PBE predicts that ScBi2AlO6 (R3) (remark: without LO-TO splitting) has a highest phonon wavenumber at q = 0 (without LO–TO splitting) of 575 1/cm.
PET-OMat-S (machine-learned potential) predicts that Ti5NiSnGe (Amm2) (remark: without LO-TO splitting) has a highest phonon wavenumber at q = 0 (without LO–TO splitting) of 285 1/cm.
SevenNet-0 (machine-learned potential) gives BAl5As6 (Pmm2) (remark: without LO-TO splitting) a highest phonon wavenumber at q = 0 (without LO–TO splitting) of 561 1/cm.
PBE gives ordered PbGe0.5Sn0.5 (P3m1) (remark: without LO-TO splitting) a highest phonon wavenumber at q = 0 (without LO–TO splitting) of 188 1/cm.
RPBE predicts that CsCl-type RbI (Pm-3m) (remark: without LO-TO splitting) has a highest phonon wavenumber at q = 0 (without LO–TO splitting) of 37 1/cm. When RbI (Fm-3m) is measured, the highest zone-centre phonon is 76 cm⁻¹ (film, far-infrared transmission).
LDA predicts that SnSb2Se2Te2 (R-3m) (remark: without LO-TO splitting) has a highest phonon wavenumber at q = 0 (without LO–TO splitting) of 166 1/cm.
LDA gives SnSi7 (P-43m) (remark: without LO-TO splitting) a highest phonon wavenumber at q = 0 (without LO–TO splitting) of 486 1/cm.
LDA gives AgCuCl2 (P3m1) (remark: without LO-TO splitting) a highest phonon wavenumber at q = 0 (without LO–TO splitting) of 291 1/cm.
SevenNet-0 (machine-learned potential) predicts that Ag2H (P-3m1) (remark: without LO-TO splitting) has a highest phonon wavenumber at q = 0 (without LO–TO splitting) of 145 1/cm.
PET-OMat-S (machine-learned potential) gives α-Co (P6_3/mmc) (10 GPa) (remark: without LO-TO splitting) a highest phonon wavenumber at q = 0 (without LO–TO splitting) of 353 1/cm.
MACE-MPA-0 (machine-learned potential) predicts that AgAuSc2O4 (P-6m2) (remark: without LO-TO splitting) has a highest phonon wavenumber at q = 0 (without LO–TO splitting) of 629 1/cm.
LDA gives InBr (Cmcm) (remark: without LO-TO splitting) a highest phonon wavenumber at q = 0 (without LO–TO splitting) of 110 1/cm.
GFN1-xTB (tight binding) gives ordered Sn0.2Si0.8C (R3m) (remark: without LO-TO splitting) a highest phonon wavenumber at q = 0 (without LO–TO splitting) of 862 1/cm.
PBE gives double perovskite Ba2MgWO6 (Fm-3m) (-4.5% uniaxial strain along [001]) (remark: without LO-TO splitting) a highest phonon wavenumber at q = 0 (without LO–TO splitting) of 816 1/cm. Measurements on unstrained Ba2MgWO6 (Fm-3m) find a highest zone-centre phonon of 812 cm⁻¹ (powder, Raman).
PBEsol gives cubic RbPbI3 (remark: without LO-TO splitting) a highest phonon wavenumber at q = 0 (without LO–TO splitting) of 77 1/cm.
SevenNet-0+D3(BJ) (machine-learned potential) gives ordered Hf0.25Zr0.75S2 (P-43m) (remark: without LO-TO splitting) a highest phonon wavenumber at q = 0 (without LO–TO splitting) of 340 1/cm.
MACE-MPA-0 (machine-learned potential) predicts that ordered PbTe0.5S0.5 (P4/mmm) (remark: without LO-TO splitting) has a highest phonon wavenumber at q = 0 (without LO–TO splitting) of 88 1/cm.
SevenNet-l3i5 (machine-learned potential) gives Ca2OF2 (Cmmm) (remark: without LO-TO splitting) a highest phonon wavenumber at q = 0 (without LO–TO splitting) of 556 1/cm.
PET-MAD-S 1.6 (machine-learned potential) predicts that Li2AgSb (Cmcm) (under biaxial strain of +2.4% in the (001) plane) (remark: without LO-TO splitting) has a highest phonon wavenumber at q = 0 (without LO–TO splitting) of 315 1/cm.
rev-vdW-DF2 predicts that GeS (R3m) (remark: without LO-TO splitting) has a highest phonon wavenumber at q = 0 (without LO–TO splitting) of 192 1/cm.
PBEsol gives a 2D sheet of GaSe (uniaxial Δa/a_0 = +1.6%, with a the shortest lattice vector) (remark: without LO-TO splitting) a highest phonon wavenumber at q = 0 (without LO–TO splitting) of 310 1/cm.
PBE+D3(BJ) gives MoSSe (P-6m2) (under biaxial strain of +0.8% in the (0001) plane) (remark: without LO-TO splitting) a highest phonon wavenumber at q = 0 (without LO–TO splitting) of 451 1/cm. Experiment gives MoSSe (Janus 2H-type monolayer, P3m1) a highest zone-centre phonon of 441 cm⁻¹ (monolayer, 298 K, Raman).
CHGNet 0.3.0 (machine-learned potential) predicts that LaBiAl2O6 (I-42m) (remark: without LO-TO splitting) has a highest phonon wavenumber at q = 0 (without LO–TO splitting) of 702 1/cm.
SevenNet-l3i5 (machine-learned potential) predicts that LaScY2O6 (P3m1) (remark: without LO-TO splitting) has a highest phonon wavenumber at q = 0 (without LO–TO splitting) of 573 1/cm.
WC gives CsPbF3 (Pm-3m) (on the lattice of CsCaF3) (remark: without LO-TO splitting) a highest phonon wavenumber at q = 0 (without LO–TO splitting) of 440 1/cm.
PET-MAD-S 1.6 (machine-learned potential) predicts that Pb4S3Se (R-3m) (-1.6% uniaxial strain along [0001]) (remark: without LO-TO splitting) has a highest phonon wavenumber at q = 0 (without LO–TO splitting) of 236 1/cm.
LDA gives NiRu2 (P-3m1) (remark: without LO-TO splitting) a highest phonon wavenumber at q = 0 (without LO–TO splitting) of 266 1/cm.
GFN1-xTB (tight binding) predicts that a 2D sheet of NbSe2 (in-plane uniaxial ε = +0.5%, ⊥ shortest lattice translation) (remark: without LO-TO splitting) has a highest phonon wavenumber at q = 0 (without LO–TO splitting) of 267 1/cm.
PBE+D3(BJ) gives AlB3N3P (Pmm2) (remark: without LO-TO splitting) a highest phonon wavenumber at q = 0 (without LO–TO splitting) of 1267 1/cm.
PBEsol gives ordered Ga0.125Al0.875P (Pm) (remark: without LO-TO splitting) a highest phonon wavenumber at q = 0 (without LO–TO splitting) of 434 1/cm.
Stillinger-Weber (force field) gives CdZnSeTe (R3m) (under biaxial strain of -1.2% in the (10-10) plane) (remark: without LO-TO splitting) a highest phonon wavenumber at q = 0 (without LO–TO splitting) of 301 1/cm.
SevenNet-0 (machine-learned potential) gives Li7HfO6 (R3) (remark: without LO-TO splitting) a highest phonon wavenumber at q = 0 (without LO–TO splitting) of 640 1/cm.